crystal	symmetry	case	method	remark	result	experimental value
Mg3Sc	Pm-3m	(111) surface, 7.8 Å film	DFT-PBE	-	density of states within about 0.2 eV of the Fermi energy 1.028 states/eV per atom	-
orthorhombic FeTeS(100) surface	Pmn21	7.2 Å film	AM05	doubtful	electron work function 4.7 eV	-
tetragonal Li6VBr4Cl4	I4/mmm	-	DFT-PBEsol	-	net magnetization 0.2 μ_B/atom	-
monoclinic ordered Sn0.75Si0.25S2	C2/m	2D sheet, 1 layer	HSE06@PBE	-	VBM depth below vacuum 7.2 eV	-
rhombohedral lithium aluminum selenide	R-3m	neutral Al vacancy defect, 28-atom cell, from the pure elements	SevenNet-0+D3(BJ) (machine-learned potential)	-	formation energy 4.2 eV	-
orthorhombic TaW3S8	Pmm2	neutral S vacancy defect (site 4 of 4), 24-atom cell	GFN1-xTB (tight binding)	-	density of states within about 0.4 eV of the Fermi energy 0.125 states/eV per atom	-
TiNiGe	Pnma	-	DFT-PBEsol	-	cell length a 6.177 Å; b lattice parameter 3.709 Å; lattice parameter c 7.074 Å; crystallographic density D_x 7.343 g/cm³; mean nearest-neighbor separation 2.425 Å; minimum interatomic distance 2.342 Å	a = 6.244, b = 3.747, c = 7.147 Å (powder, experimental cell quoted from ICSD 53862, on the paper's own axes), density 7.11 g/cm³ (NiTiSi type, 293 K, X-ray density, X-ray diffraction)
zinc-blende aluminum arsenide(110) surface	-	10.1 Å film	DFT-HSE06	-	computed minimum direct band gap 1.939 eV	bulk AlAs (zincblende, F-43m): smallest direct gap 3.14 eV (300 K, transmission)